According to DFT (r2SCAN), tetragonal Ga₄Al₂P₃As₃ in #115 has a length of lattice vector a of 3.937 Å, a unit cell dimension c of 16.67 Å, a crystallographic density D_x of 4.179 g/cm3, a mean distance to the closest neighbouring atom of 2.396 Å, a distance from arsenic to the closest atom in its first coordination shell of 2.436 Å and a maximum first-shell bond length around arsenic of 2.439 Å.

At the DFT (r2SCAN) level, tetragonal Fe₅Ni in #123 (remark: not the ground state) shows a length of lattice vector a of 2.473 Å, a unit cell dimension c of 11.52 Å, a crystallographic density D_x of 7.965 g/cm3 and a mean distance to the closest neighbouring atom of 2.473 Å.

At the DFT (r2SCAN) level, tetragonal ordered Ga₀.₅Al₀.₅N in #115 shows a length of lattice vector a of 3.140 Å, a unit cell dimension c of 8.855 Å, a crystallographic density D_x of 4.744 g/cm3, a mean distance to the closest neighbouring atom of 1.913 Å, a distance from nitrogen to the closest atom in its first coordination shell of 1.892 Å and a maximum first-shell bond length around nitrogen of 1.950 Å.

According to DFT (r2SCAN), orthorhombic YBi₃O₄Se₂ in #38 (biaxially strained by +0.5% in the (001) plane) has a length of lattice vector a of 5.502 Å, a lattice constant b of 5.502 Å, a unit cell dimension c of 12.19 Å, a crystallographic density D_x of 8.438 g/cm3, a mean distance to the closest neighbouring atom of 2.471 Å and a distance from selenium to the closest atom in its first coordination shell of 3.203 Å.

At the DFT (r2SCAN) level, orthorhombic NbPd₂ in #71 (biaxially strained by -3% in the (100) plane) shows a length of lattice vector a of 2.942 Å, a lattice constant b of 3.811 Å, a unit cell dimension c of 8.162 Å, a crystallographic density D_x of 11.10 g/cm3, a mean distance to the closest neighbouring atom of 2.720 Å and a distance from niobium to the closest atom in its first coordination shell of 2.721 Å.

Measurements on ZnPS3 (C2/m) find a = 5.97 Å (on the paper's own axes) and a density of 3.18 g/cm³ (monoclinic). At the r2SCAN+D3(BJ) level, monoclinic ZnPS₃ in #12 shows a length of lattice vector a of 5.936 Å, a lattice constant b of 10.28 Å, a unit cell dimension c of 6.732 Å, a crystallographic density D_x of 3.254 g/cm3, a mean distance to the closest neighbouring atom of 2.131 Å and a lattice angle β of the conventional cell of 107.0 deg.

At the DFT (r2SCAN) level, rhombohedral ordered Sn₀.₅Ge₀.₂₅Si₀.₂₅ in #160 (biaxially strained by -1.5% in the (0001) plane) shows a length of lattice vector a of 4.227 Å, a unit cell dimension c of 21.16 Å, a crystallographic density D_x of 5.145 g/cm3, a mean distance to the closest neighbouring atom of 2.600 Å, a distance from silicon to the closest atom in its first coordination shell of 2.592 Å and a maximum first-shell bond length around silicon of 2.601 Å.

At the DFT-PBEsol level, orthorhombic AlB₂PAs₂ in #44 shows a length of lattice vector a of 3.508 Å, a lattice constant b of 10.53 Å, a unit cell dimension c of 5.090 Å, a crystallographic density D_x of 4.053 g/cm3, a mean distance to the closest neighbouring atom of 2.069 Å and a distance from aluminum to the closest atom in its first coordination shell of 2.312 Å.

At the DFT (r2SCAN) level, hexagonal In₂Sb in #194 (remark: doubtful: the k-mesh, or the interpolation on it, may be too coarse) shows a length of lattice vector a of 5.375 Å and a unit cell dimension c of 6.530 Å.

According to DFT (r2SCAN), Sc2Ru3Ir in R-3m has a length of lattice vector a of 5.095 Å, a unit cell dimension c of 13.01 Å, a crystallographic density D_x of 9.968 g/cm3, a mean distance to the closest neighbouring atom of 2.710 Å and an avg. distance from Ru to its 6 NNs of 2.572 Å.

Measurements on SnSe (alpha-SnSe, GeS type, orthorhombic Pnma) find a = 11.502, b = 4.153, c = 4.443 Å (Pnma setting, powder x-ray diffraction, on the paper's own axes). Measurements on unstrained SnSe (orthorhombic, Pnma) find a density of 6.179 g/cm³ (300 K). According to r2SCAN+rVV10, orthorhombic SnSe in #62 (under uniaxial strain of +0.8% in the [100] direction) has a length of lattice vector a of 11.67 Å, a lattice constant b of 4.128 Å, a unit cell dimension c of 4.552 Å, a crystallographic density D_x of 5.987 g/cm3, a mean distance to the closest neighbouring atom of 2.753 Å and a distance from selenium to the closest atom in its first coordination shell of 2.753 Å.

As measured, MgSO4 (orthorhombic) has a density of 2.93 g/cm³ (observed density). At the hybrid DFT (HSE06) level, orthorhombic MgSO₄ in #31 shows a length of lattice vector a of 5.924 Å, a lattice constant b of 4.723 Å, a unit cell dimension c of 4.645 Å, a crystallographic density D_x of 3.076 g/cm3 and a mean distance to the closest neighbouring atom of 1.568 Å.

At the DFT (r2SCAN) level, GaAl4P5 in I-4 (+0.8% biaxial strain in the (001) plane) shows a length of lattice vector a of 8.716 Å, a unit cell dimension c of 5.426 Å, a crystallographic density D_x of 2.679 g/cm3, a mean distance to the closest neighbouring atom of 2.374 Å, a distance from gallium to the closest atom in its first coordination shell of 2.375 Å and a maximum first-shell bond length around gallium of 2.375 Å.

At the DFT (r2SCAN) level, BaCuGe3 in Fmm2 (remark: doubtful: the k-mesh, or the interpolation on it, may be too coarse) shows a length of lattice vector a of 6.425 Å and a lattice constant b of 6.465 Å.

At the DFT-PBEsol level, monoclinic BaPd₂Sn in #12 shows a length of lattice vector a of 7.976 Å, a lattice constant b of 4.602 Å, a unit cell dimension c of 6.080 Å, a crystallographic density D_x of 7.759 g/cm3, a mean distance to the closest neighbouring atom of 2.825 Å and an avg. distance from Ba to its 14 NNs of 3.588 Å.

According to DFT-PBEsol, tetragonal MnIn in #123 has a length of lattice vector a of 2.902 Å, a unit cell dimension c of 3.868 Å, a crystallographic density D_x of 8.654 g/cm3 and a mean distance to the closest neighbouring atom of 2.820 Å.

In experiments on PbS (Fm-3m), a = 5.94 Å (295 K, synchrotron X-ray powder diffraction) and the density is 7500 kg/m³ (cubic, 299 K). At the DFT (r2SCAN) level, galena (PbS) in Fm-3m shows a length of lattice vector a of 5.975 Å, a crystallographic density D_x of 7.452 g/cm3 and a mean distance to the closest neighbouring atom of 2.987 Å.

At the DFT (r2SCAN) level, tetragonal Sc₄HfZrCo₆ in #139 shows a length of lattice vector a of 4.465 Å, a unit cell dimension c of 18.97 Å, a crystallographic density D_x of 7.054 g/cm3 and a mean distance to the closest neighbouring atom of 2.713 Å.

In experiments on Nb3Sn (Pm-3n), a = 5.289 Å (beta-W type, polycrystal, X-ray diffraction) and the density is 8.92 g/cm³ (Cr3Si type, from X-ray cell, X-ray density). At the DFT (r2SCAN) level, A15 Nb3Sn in Pm-3n shows a length of lattice vector a of 5.304 Å, a crystallographic density D_x of 8.845 g/cm3, a mean distance to the closest neighbouring atom of 2.730 Å, a distance from niobium to the closest atom in its first coordination shell of 2.652 Å and a maximum first-shell bond length around niobium of 3.248 Å.

In experiments on GeS (amorphous), the density is 3.31 g/cm³ (freshly precipitated powder). According to r2SCAN+rVV10, rhombohedral GeS in #166 has a length of lattice vector a of 3.608 Å, a unit cell dimension c of 22.60 Å, a crystallographic density D_x of 4.094 g/cm3, a mean distance to the closest neighbouring atom of 2.419 Å and an avg. distance from S to its 3 NNs of 2.419 Å.

According to DFT (r2SCAN), orthorhombic Mg₂SO in #65 has a length of lattice vector a of 8.186 Å, a lattice constant b of 9.438 Å, a unit cell dimension c of 3.591 Å, a crystallographic density D_x of 2.315 g/cm3, a mean distance to the closest neighbouring atom of 2.093 Å and a distance from oxygen to the closest atom in its first coordination shell of 1.988 Å.

At the DFT (r2SCAN) level, monoclinic Au₂Al₂Se₃Te in #5 (pressure: 6 GPa) shows a length of lattice vector a of 11.32 Å, a lattice constant b of 6.152 Å, a unit cell dimension c of 5.860 Å, a crystallographic density D_x of 7.514 g/cm3, a mean distance to the closest neighbouring atom of 2.427 Å and a distance from selenium to the closest atom in its first coordination shell of 2.374 Å.

According to DFT (r2SCAN), orthorhombic Al₆PAs₅ in #21 (biaxially strained by -1.5% in the (001) plane) has a length of lattice vector a of 5.557 Å, a lattice constant b of 16.67 Å, a unit cell dimension c of 5.721 Å, a crystallographic density D_x of 3.556 g/cm3, a mean distance to the closest neighbouring atom of 2.414 Å and a distance from aluminum to the closest atom in its first coordination shell of 2.378 Å.

As measured, unstrained TiN (Fm-3m) has a = 4.244 Å. As measured, unstrained TiN (cubic, Fm-3m) has a density of 5.4 g/cm³ (293 K). According to DFT (r2SCAN), osbornite (TiN) (biaxially strained by -1% in the (111) plane) has a length of lattice vector a of 4.214 Å, a crystallographic density D_x of 5.494 g/cm3, a mean distance to the closest neighbouring atom of 2.107 Å, a distance from nitrogen to the closest atom in its first coordination shell of 2.107 Å, a maximum first-shell bond length around nitrogen of 2.107 Å and an out-of-plane strain ε_⊥ for the (111) orientation of 0.663 %.